| crystal | symmetry | case | method | result | experiment |
|---|---|---|---|---|---|
| Al$_{2}$Li$_{3}$O$_{12}$P$_{3}$ | P1 | - | r²SCAN | ε$_{∞}$ (r2SCAN) 2.30 | - |
| MnPdF6 | P-31c | - | r²SCAN+U | magnetic moment 0.00 Bohr magnetons per atom | - |
| La3Pd3In3H2 | P-62m | no spin | r²SCAN | formation energy -0.79 eV atom⁻¹ | - |
| AgBiSeTe | R3m | - | HSE06 | calculated E$_{gap}$ 0.77 eV | - |
| RbBe2CN3 | C2/c | - | r²SCAN+rVV10 | atomic volume 14.2 Å3/atom | - |
| MgCo4P2 | P42/mnm | - | r²SCAN | crystal density 6.51 g/cc; energy of cohesion 4.29 eV atom⁻¹; density of states at the Fermi energy 0.581 per eV per atom | - |
| Ga$_{2}$Rh$_{5}$Si | Pbam | - | r²SCAN | magnetic moment 0.00 Bohr magnetons per atom | - |
| Br$_{3}$CsIn | P-3m1 | - | r²SCAN+rVV10 | crystal density 4.08 g/cc; ΔE vs. competing phases 52 meV atom⁻¹; energy of cohesion 2.96 eV atom⁻¹ | - |
| InBe2AgTe4 | I-42m, #121 | - | r²SCAN+rVV10 | calculated E$_{gap}$ 1.21 eV | - |
| Ca2IrH5 | P4/nmm | - | r²SCAN | atomic volume 11.8 Å3/atom | - |
| Ga$_{2}$S$_{3}$ | C2/m | - | r²SCAN | atomic volume 19.5 Å3/atom | Ga2S3 (Cc): volume 21.34 Å³/atom (294 K, diffraction) |
| AgCrF$_{6}$Li | C2/c | - | r²SCAN+U | atomic volume 11.8 Å3/atom | - |